Mn₃Sn in #223 was studied in r2SCAN+rVV10 (remark: not the ground state), where its volume per atom equals 16.6 A^3/atom. In experiments on Mn3Sn (P63/mmc), the volume is 15.77 Å³/atom (diffraction).